Transverse speed of sound, by material and method

### Be (P63/mmc)
| source | value | notes |
|---|---|---|
| PBEsol | 9.118 km/s | calculated |
| PET-OMAD-S (machine-learned potential) | 8.359 km/s | calculated |
| r2SCAN+D3(BJ) | 9.47 km/s | calculated |
| SevenNet-l3i5 (machine-learned potential) | 5.73 km/s | calculated |
| MACE-MPA-0 (machine-learned potential) | 8.3 km/s | calculated |
| r²SCAN | 9.375 km/s | calculated |
| PBE | 9.109 km/s | calculated |
| PET-OMat-S (machine-learned potential) | 8.154 km/s | calculated |
| lab | 8880 m/s, or 8.88 km/s | 293 K |
| lab | 8.98 km/s | ultrasonic |
| lab | 8.85 km/s | 293 K |

### MgMnGeO4 (Pnma)
| source | value | notes |
|---|---|---|
| r2SCAN+U | 3.57 km/s | calculated |
| lab | 3.62 km/s | olivine structure, polycrystal, bulk density 4.35 g/cm3 |

### rock-salt NaCl
| source | value | notes |
|---|---|---|
| PET-OMAD-S (machine-learned potential) | 2.641 km/s | calculated |
| revPBE+D3 | 2.73 km/s | calculated |
| PBEsol | 2.634 km/s | calculated |
| AM05 | 2.57 km/s | calculated |
| BEEF-vdW | 2.71 km/s | calculated |
| BLYP | 2.57 km/s | calculated |
| LDA | 2.74 km/s | calculated |
| PBE | 2.609 km/s | calculated |
| lab | 2.5 km/s | halite |

### Ca3Al2Si3O12 (Ia-3d)
| source | value | notes |
|---|---|---|
| r2SCAN+rVV10 | 5.52 km/s | calculated |
| r²SCAN | 5.49 km/s | calculated |
| RPBE | 5.18 km/s | calculated |
| revTPSS | 5.34 km/s | calculated |
| AM05 | 5.29 km/s | calculated |
| PBE | 5.26 km/s | calculated |
| LDA | 5.39 km/s | calculated |
| PBEsol | 5.3 km/s | calculated |
| lab | 5.43 km/s | grossular, 298 K, Voigt-Reuss-Hill average |
| lab | 5.498 km/s | 295 K, Voigt-Reuss-Hill average of measured elastic constants |
| lab | 5.453 km/s | grossular garnet, 300 K, isotropic average from elastic moduli |